In experiments on MgSb2O6 (P42/mnm), the optical gap is 4.3 eV (powder, optical). With HSE06, we obtain for magnesium antimonate (MgSb<sub>2</sub>O<sub>6</sub>) (space group C2/m) a calculated minimum direct band gap of 3.18 eV.